Formula	Space group	Case	measured	Method	Remark	top zone-centre optical mode [cm-1]
NiW	No. 123	-	-	DFT (PBEsol)	without LO-TO splitting	226
Hf2BiLiO6	No. 225	-	-	MACE-MPA-0 (machine-learned potential)	without LO-TO splitting	875
Ga3AsSb2	Imm2	-	-	DFT (PBEsol)	without LO-TO splitting	255
cubic SrTiO3	Pm-3m	+2.25% shear strain between [110] and [001]	unstrained SrTiO3 (cubic perovskite, Pm-3m): highest zone-centre phonon 546.1 cm⁻¹ (single crystal, 300 K, FTIR reflectivity)	DFT (PBEsol)	without LO-TO splitting	543
cubic BaSnO3	Pm-3m	+0.5% uniaxial strain along [111]	BaSnO3 (cubic perovskite, Pm-3m): highest zone-centre phonon 723 cm⁻¹ (single crystal, LO3 mode, flux-grown, far-IR spectroscopy)	vdW-DF2	without LO-TO splitting	524
Mn2SeTe	No. 156	-	-	MACE-MPA-0 (machine-learned potential)	not the ground state; without LO-TO splitting	199
FeSi-type RuSi	No. 198	+1.5% isotropic strain within the (001) plane	-	DFT (PBEsol)	without LO-TO splitting	441
Fe2PtNi	P2/m	-	-	DFT (PBE)	without LO-TO splitting	264
ZrBaS3	No. 194	-	-	DFT-LDA	without LO-TO splitting	380
MgCdSn3Se5	No. 8	-	-	PET-MAD-S 1.6 (machine-learned potential)	without LO-TO splitting	210
CdCoFeCr	No. 216	-	-	PET-OMat-S (machine-learned potential)	without LO-TO splitting	228
ZnHg3S3Se	No. 6	-	-	PET-MAD-S 1.6+D3(BJ) (machine-learned potential)	without LO-TO splitting	297
OsZn4N4	No. 215	-	-	PET-OMat-S (machine-learned potential)	without LO-TO splitting	641
marcasite-type RuP2	Pnnm	+1% uniaxial strain along [100]	-	r2SCAN meta-GGA	without LO-TO splitting	503
HfGe3O8	No. 71	at the lattice parameters of HfTi3O8	-	DFT (PBE)	without LO-TO splitting	768
PbTaSe2	No. 187	-3% [11-20] uniaxial strain	-	DFT (PBEsol)	without LO-TO splitting	286
rutile-type ZrO2	-	at the lattice parameters of SnO2	unstrained ZrO2 (monoclinic, P21/c): highest zone-centre phonon 753 cm⁻¹ (powder, Raman spectroscopy)	DFT (PBEsol)	without LO-TO splitting	771
Al4PAs3	Pmm2	+2% biaxial strain in the (001) plane	-	DFT (PBEsol)	without LO-TO splitting	403
Ta2N	No. 164	-	-	DFT (PBE)	without LO-TO splitting	549
Sb2Te3	No. 166	-1.5% isotropic strain within the (0001) plane	unstrained Sb2Te3 (rhombohedral, R-3m): highest zone-centre phonon 165 cm⁻¹ (Raman spectroscopy)	r2SCAN+rVV10	without LO-TO splitting	179
Hg4STe2Se	No. 25	-	-	MACE-MPA-0 (machine-learned potential)	without LO-TO splitting	215
SnSi5Ge6	C2	-	-	DFT (PBEsol)	without LO-TO splitting	401
SnIn	No. 194	+0.5% isotropic strain within the (11-20) plane	-	PBE+D3(BJ)	without LO-TO splitting	123
AlGaSb2	No. 115	-	-	DFT (PBEsol)	without LO-TO splitting	325
Zn2CdMgO4	No. 38	+0.75% [010] uniaxial strain	-	DFT (PBE)	without LO-TO splitting	554
Co3Te4	No. 227	-	-	MACE-MPA-0 (machine-learned potential)	without LO-TO splitting	234
K4HI3	No. 123	-	-	DFT (PBEsol)	without LO-TO splitting	495
Ga2SbF	No. 166	-	-	DFT (PBE)	without LO-TO splitting	138
SnCdH3F3	No. 47	-	-	SevenNet-l3i5 (machine-learned potential)	without LO-TO splitting	1589
AlMg	No. 166	-3% axial strain along [1-100] at fixed cross-section	-	MEAM (force field)	without LO-TO splitting	302
HgF2	No. 136	-	-	DFT (PBEsol)	doubtful; without LO-TO splitting	479
ZrS2	-	two-dimensional crystal, at the lattice parameters of TaS2	-	DFT (PBEsol)	without LO-TO splitting	385